Computed values

intermetallic K2GdIn7 (Cmcm); PBE+U; largest single-site spin moment (m_max) 6.990 Bohr magnetons
intermetallic AgCuPdSn (Pmm2), constrained to the AgCuNiSn lattice; GGA-PBE; calculated band gap Eg 0.0 eV
L11 NiCu (R-3m); GGA-PBE; mean Fermi speed 3.525 10⁵ m/s
intermetallic Au5Al (R32); PET-OMat-S (machine-learned potential); lowest optical phonon frequency at Γ (imaginary shown as negative) 16.84 cm⁻¹
KCsTeCl6 (F-43m), -1% [110] uniaxial strain; PET-MAD-S 1.6 (machine-learned potential); volume 31 A^3/atom
Cu2SrB2O6 (I4/mcm); GGA-PBE (remark: not the ground state); volume 13 A^3/atom; vs experiment: volume = 12.25 Å³/atom (diffraction)
ordered In0.5Ga0.5AlO3 (R3), ε_biax = +1.6% in the (0001) plane; r²SCAN (remark: doubtful); directionally averaged hole effective mass (harmonic mean) 3.211 m0
Mg2CdZnSe4 (Pm), -1% uniaxial strain along [100]; revPBE; volume 27 A^3/atom
barium lead tin oxide (BaPbSn2O6) (Amm2); GGA-PBEsol; formation energy -1.9 eV atom⁻¹
GaBNAs (P-6m2), -1% [11-20] uniaxial strain; LDA; volume 15 A^3/atom
ordered Ta0.5Nb0.5As0.25P0.75 (C2), -3% [010] uniaxial strain; GGA-PBEsol; calculated band gap Eg 0.0 eV
Sn3SeTe2 (P-3m1), under 4 GPa pressure; PET-OMAD-S (machine-learned potential); volume 27 A^3/atom
ordered SnZr0.5Ti0.5O3 (P4mm); HSE; calculated Eg^dir 3.651 eV
AlScGaInO6 (R3), -1% [0001] uniaxial strain; GGA-PBEsol (remark: doubtful); directionally averaged hole effective mass (harmonic mean) 2.314 m0
iron gallium telluride (FeGa2Te4) (P-42m); LDA (remark: doubtful: it includes the strain energy of another functional's geometry); formation energy -0.1 eV atom⁻¹
Al4PAs2Sb (Pm), +2.4% uniaxial strain along [001]; LAK (remark: doubtful); directionally averaged hole effective mass (harmonic mean) 0.386 m0
iron tantalum oxide (FeTa2O6) (P4_2/mnm), alternating spin-up and spin-down (001) planes; r²SCAN; cell parameter a 4.773 Å; c-axis length 9.153 Å; mass per unit volume 8.183 g cm⁻³; mean nearest-neighbor separation 1.994 Å; vs experiment: FeTa2O6 (tapiolite, P42/mnm): a = 4.75, c = 9.26 Å, density = 7.9 g/cm³ (298 K)
HfTi7Si7Ge (Pm), +1.5% biaxial strain in the (001) plane; GGA-PBE; DOS within ~0.4 eV of EF 0.424 states/eV per atom
ordered GaInSe0.5Te2.5, free-standing 2D crystal; GGA-PBEsol (remark: doubtful); ionization potential 4.4 eV
BaCl2 (Pnma), -3.6% biaxial strain in the (001) plane, other dimensions held; HSE06@PBE; calculated band gap Eg 6.0 eV
intermetallic RuRhCo2 (Cm), ε_biax = +1% in the (010) plane; GGA-PBE; net magnetic moment μ 0.8 Bohr magnetons per atom
CuAu-ordered Ga0.5In0.5P; PET-OMat-S (machine-learned potential); formation energy -0.3 eV atom⁻¹
HfSiCSn (P3m1); MACE-MPA-0 (machine-learned potential); formation energy 0.3 eV atom⁻¹
tungsten niobium oxide (WNbO4) (Cmmm), ε_biax = +4.5% in the (001) plane; GGA-PBEsol (remark: without LO-TO splitting); maximum zone-center phonon frequency (no LO-TO splitting) 579 cm⁻¹
ordered WSe0.5Te1.5 (P-3m1), under 4 GPa pressure; rev-vdW-DF2; calculated Eg^dir 0.857 eV
cubic Li3Bi (Fm-3m), -1.5% uniaxial strain along [111]; GGA-PBEsol; directionally averaged hole effective mass (harmonic mean) 0.185 m0; energy difference ΔE with respect to the unstrained lattice 1.434 meV atom⁻¹; uniaxial stress (+ tensile, − compressive) -1.406 GPa
ordered Mg0.5Zn0.5SnO2 (Pm); vdW-DF; effective mass of electrons 0.45 m0
alpha-Fe, +2.4% [001] uniaxial strain; LAK; net magnetic moment μ 2.6 Bohr magnetons per atom; vs experiment: unstrained Fe (bcc, Im-3m): saturation moment per atom = 2.2 μB
Ge2OF5 (C2/m); GGA-PBE (remark: doubtful); lowest optical phonon frequency at Γ (imaginary shown as negative) 49.60 cm⁻¹
Ru2Co2NiSi10 (R3m), -0.75% uniaxial strain along [0001]; SevenNet-0 (machine-learned potential); energy difference ΔE with respect to the unstrained lattice 0.199 meV atom⁻¹; uniaxial stress (+ tensile, − compressive) -0.620 GPa
PbSn2Se3 (P-3m1); HSE; calculated band gap Eg 0.2 eV
intermetallic CaZn2 (Imma), under 3 GPa pressure; GGA-PBEsol; cell parameter a 4.444 Å; lattice constant b 7.111 Å; c-axis length 7.249 Å; mass per unit volume 4.954 g cm⁻³; mean nearest-neighbor separation 2.702 Å; shortest bond length from Ca to its first coordination sphere 3.027 Å; vs experiment: CaZn2 (Imma): a = 4.591, b = 7.337, c = 7.667 Å (on the paper's own axes)